Computed values

With HSE06, we obtain for Y$_{3}$As$_{2}$Bi (P$\bar{3}$m1, No. 164) (ordered, space group P$\bar{3}$m1, 17% unlike pairs) a theoretical E$_{g}$ of 0.00 eV.
With LDA, we obtain for Pu2InGa (P4/mmm) a theoretical E$_{g}$ of 0.00 eV.
With HSE06, we obtain for RbMnBi (P4/nmm, No. 129) a theoretical E$_{g}$ of 1.13 eV.
Calculations on Ti$_{3}$Ga$_{4}$ (Immm, No. 71) with r2SCAN yield a theoretical E$_{g}$ of 0.00 eV.
With HSE06, we obtain for CuNbO$_{3}$ (P2$_{1}$/c, No. 14) (+2% (001) biaxial strain) a theoretical E$_{g}$ of 1.98 eV. Measurements on unstrained CuNbO3 (monoclinic, C2/m) find a band gap of 2.0 eV.
With HISS, we obtain for Mg$_{4}$LaIn$_{3}$ (P4/mmm, No. 123) a theoretical E$_{g}$ of 0.00 eV.
Calculations on PdFeCl$_{4}$ (I$\bar{4}$, No. 82) (parallel (FM) spin order) with r2SCAN yield a theoretical E$_{g}$ of 0.00 eV.
Calculations on VNb$_{2}$Pt$_{2}$S$_{10}$ (P$\bar{3}$m1, No. 164) with rev-vdW-DF2 yield a theoretical E$_{g}$ of 0.00 eV.
With HSE06, we obtain for Li$_{2}$CdSiTe$_{4}$ (I$\bar{4}$2m, No. 121) a theoretical E$_{g}$ of 2.12 eV.
With r2SCAN, we obtain for CsLiCdSe2 (P2/c) a theoretical E$_{g}$ of 2.44 eV.
Calculations on Cu$_{4}$Al$_{5}$ (P$\bar{1}$, No. 2) with HSE12s+SOC yield a theoretical E$_{g}$ of 0.00 eV.
Calculations on RhSnTe (P2$_{1}$/c, No. 14) (pressurized to 1 GPa) with HSE06 yield a theoretical E$_{g}$ of 0.56 eV.
With r2SCAN, we obtain for cubic antiperovskite Ca$_{3}$GeO (Pm$\bar{3}$m, No. 221) (pressurized to 4 GPa) a theoretical E$_{g}$ of 0.16 eV. Experimentally, Ca3GeO (Imma) has an optical gap of 0.8 eV (from a Tauc plot for a direct gap, at room temperature, by diffuse reflectance, on a pressed powder).
With r2SCAN+rVV10, we obtain for KMn$_{2}$Br$_{7}$ (Cmmm, No. 65) (remark: not the ground state; doubtful: the gap is so narrow that the bands may be crossed or inverted) a theoretical E$_{g}$ of 0.03 eV.
Calculations on ZrS$_{2}$Br$_{2}$ (C2/m, No. 12) with HSE06+D3 yield a theoretical E$_{g}$ of 2.39 eV.
Calculations on LiICl$_{2}$ (P6$_{3}$/mmc, No. 194) with HSE12 yield a theoretical E$_{g}$ of 2.45 eV.
With HSE06, we obtain for Co4V2Si3Ge (Amm2) a theoretical E$_{g}$ of 0.00 eV.
With HSE06, we obtain for Ir$_{2}$HgGa (Fm$\bar{3}$m, No. 225) a theoretical E$_{g}$ of 0.00 eV.
With rSCAN, we obtain for Ni$_{3}$Sn (Pmmn, No. 59) a theoretical E$_{g}$ of 0.00 eV. Measurements on Ni3Sn (P63/mmc) find a band gap of 0 eV (metallic, no gap).
With optB86b-vdW, we obtain for GaSe$_{2}$ (P1, No. 1) a theoretical E$_{g}$ of 0.51 eV.
Calculations on ZnO (zinc oxide) (P3m1, No. 156) (uniaxial [11$\bar{2}$0] strain of -2.4%) with PBEsol yield a theoretical E$_{g}$ of 0.57 eV. In the lab, unstrained ZnO (hexagonal) shows a band gap of 3.3 eV (4 K, direct).
Calculations on Al$_{3}$BAs$_{3}$Sb (Amm2, No. 38) (uniaxial [001] strain of -3%) with r2SCANh yield a theoretical E$_{g}$ of 1.45 eV.
With LDA, we obtain for LiBiO3 (R3c) a theoretical E$_{g}$ of 0.75 eV. As measured, LiBiO3 (Pccn) has an optical gap of 1.7 eV (diffuse reflectance).
Calculations on Hf2STe3 (P-3m1) with HSE06 yield a theoretical E$_{g}$ of 0.00 eV.
Calculations on KNa$_{2}$YCl$_{6}$ (R3, No. 146) with MVS yield a theoretical E$_{g}$ of 6.30 eV.
With DD-RSH-CAM, we obtain for C$_{6}$H$_{14}$N$_{4}$O$_{4}$Te$_{2}$ (P$\bar{1}$, No. 2) (pressurized to 2 GPa) a theoretical E$_{g}$ of 3.61 eV.
Calculations on Ge$_{2}$Bi$_{2}$S$_{5}$ (Cm, No. 8) with GW (G₀W₀@r2SCAN) yield a theoretical E$_{g}$ of 1.03 eV.
Calculations on BeHgMgS3 (Imm2) with LDA yield a theoretical E$_{g}$ of 1.36 eV.
Calculations on rutile magnesium fluoride (+2% (110) biaxial strain) with GW (G₀W₀@PBEsol) yield a theoretical E$_{g}$ of 11.18 eV. Measurements on unstrained MgF2 (P42/mnm) find an optical gap of 11.8 eV (single crystal).
With GLLB-SC, we obtain for SeO$_{2}$ (selenium dioxide) (Pmc2$_{1}$, No. 26) (pressurized to 2 GPa) a theoretical E$_{g}$ of 6.13 eV.
With r2SCAN+rVV10, we obtain for Ta$_{4}$IrMg$_{3}$ (Pmmm, No. 47) a theoretical E$_{g}$ of 0.00 eV.
Calculations on LaAg$_{3}$Sb$_{2}$ (P$\bar{3}$m1, No. 164) (+2.25% shear, axes [1$\bar{1}$00] and [11$\bar{2}$0]) with SCAN0 yield a theoretical E$_{g}$ of 0.90 eV.